trigonal InGa2Al3Sb6 [P3m1], at p = 1 GPa / HSEsol / theoretical band gap 0.85 eV
Hg3ZnSeTe3 [Cm] / Stillinger-Weber (force field) / shear modulus (Hill average) 16.55 GPa / Young's modulus (Hill average) 44.46 GPa / Poisson's ratio (Hill average) 0.343 / longitudinal speed of sound in a polycrystal 3.020 km/s / transverse speed of sound in a polycrystal 1.475 km/s / elastic Debye temperature 157.3 K
tetragonal Sr2SeF2 [I4/mmm] / HSE / theoretical smallest direct gap 4.249 eV / hole mass (harmonic mean over directions) 0.819 m_e
monoclinic ordered Ga0.5Al0.5N [Cm] / HISS / volume 10.7 Å³ per atom
Ca2CuS3 [Immm] / HSE / volume 21.0 Å³ per atom
Ag2ZnPbSe4 [I-4] / GGA-PBEsol / elastic constant C44 20.00 GPa / Poisson's ratio (Hill average) 0.380 / longitudinal speed of sound in a polycrystal 3.394 km/s / transverse speed of sound in a polycrystal 1.491 km/s / elastic Debye temperature 168.4 K
orthorhombic ordered Hf0.5Zr0.5VSn [Cmcm] / GGA-PBEsol / density of states within about 0.4 eV of the Fermi level 0.698 states/eV per atom / shear modulus (Hill average) 45.71 GPa / Young's modulus (Hill average) 123.3 GPa / highest zone-centre vibration of the computed cell 280.2 cm⁻¹ / Poisson's ratio (Hill average) 0.349 / longitudinal speed of sound in a polycrystal 4.697 km/s
rhombohedral GaTe [R-3m], uniaxial [11-20] strain of +1.5% / rVV10 / volume 31.9 Å³ per atom [experimental value: unstrained GaTe (C2/m): volume = 29.94 Å³/atom (diffraction)]
orthorhombic Cu2Si [Immm] / GGA-PBEsol / theoretical band gap 0.00 eV
orthorhombic Ca2MgAsSb [Cmc21] / GGA-PBEsol (remark: without LO-TO splitting) / top optical phonon 279 cm⁻¹
rhombohedral RaNiBr6 [R-3m] / SOGGA (remark: without LO-TO splitting) / top optical phonon 258 cm⁻¹
ScZn2 [Imma], on the lattice of TmZn2 / SevenNet-0 (machine-learned potential) / highest zone-centre vibration of the computed cell 159.3 cm⁻¹
SrLaAg2Ga2 [P-3m1] / GGA-PBEsol / elastic constant C33 43.54 GPa / elastic constant C44 15.84 GPa / Poisson's ratio (Hill average) 0.330 / longitudinal speed of sound in a polycrystal 3.276 km/s / transverse speed of sound in a polycrystal 1.652 km/s / elastic Debye temperature 191.1 K
tetragonal NiCu2In [P4/mmm] / r2SCAN+rVV10 / density of states within about 0.2 eV of the Fermi level 0.452 states/eV per atom / mean Fermi velocity 6.308 10⁵ m/s
tetragonal Cu4Bi [I4/m] / SOGGA (remark: without LO-TO splitting) / top optical phonon 192 cm⁻¹
tetragonal ordered AgIn0.5Ga0.5Se2 [I-4] / HSE / density 5.576 g/cm³ / mean distance to the nearest neighbour 2.509 Å / lattice constant a 6.092 Å / lattice constant c 11.49 Å / mean distance from the Ga site to its 4 nearest neighbours 2.426 Å
orthorhombic SrAl2O4 [Ama2] / r²SCAN / energy of formation -3.31 eV per atom [experimental value: SrAl2O4 (P21): formation enthalpy = -2325 kJ/mol (298 K, Barin's thermochemical tables)]
tetragonal PtPdSi4 [P4/mmm], at p = 10 GPa / HISS (remark: without LO-TO splitting) / top optical phonon 469 cm⁻¹
rhombohedral SnGeBi2Te5 [R3m], uniaxial [1-100] strain of +2.4% / r2SCAN+rVV10 / volume 33.3 Å³ per atom
In2CO [R-3m] / BEEF-vdW / energy of formation -0.03 eV per atom
HfZrCo4 [F-43m] / GGA-PBEsol / lowest optical phonon at the zone centre (negative if imaginary) 109.4 cm⁻¹
hexagonal ScTi5 [P-62m] / RPA@r2SCAN / energy of formation 0.03 eV per atom
trigonal Fe2Zn2Ge [P-3m1] / HSEsol / theoretical band gap 0.00 eV
Mg8Cu2AlZn [P422], -1% uniaxial strain along [001] / r²SCAN / lattice constant a 6.657 Å / lattice constant c 5.092 Å / density 3.046 g/cm³ / mean distance to the nearest neighbour 2.694 Å / shortest distance from Mg to its first shell of neighbours 2.768 Å / longest distance from Mg to its first shell of neighbours 3.581 Å
Cs3Rb2CuSb2 [R-3m], +3% shear strain between [0001] and [11-20] / LDA / theoretical band gap 0.72 eV
tetragonal Bi2VSbO8 [I-4] / vdW-DF2 / energy of formation -1.77 eV per atom
VNb2Pt [P42/mmc] / LDA / net moment 0.00 μB per atom
rhombohedral CdIn4Sb4S [R3m] / PET-OMat-S (machine-learned potential) / lowest optical phonon at the zone centre (negative if imaginary) 20.20 cm⁻¹
cubic Sr2AgGa [Fm-3m] / GGA-PBEsol / elastic Debye temperature 198.3 K
ZrNb2W [P4/mmm] / HISS / density of states within about 0.2 eV of the Fermi level 1.080 states/eV per atom / mean Fermi velocity 4.759 10⁵ m/s
rhombohedral AlTe [R3m] / r2SCAN+D3(BJ) (remark: doubtful: two programs disagree under rev-vdW-DF2) / lattice thermal conductivity along the c axis at 300 K 1.578 W/(m K)
rhombohedral Ti2PtNiGe2 [R3m] / r²SCAN / static permittivity 25.1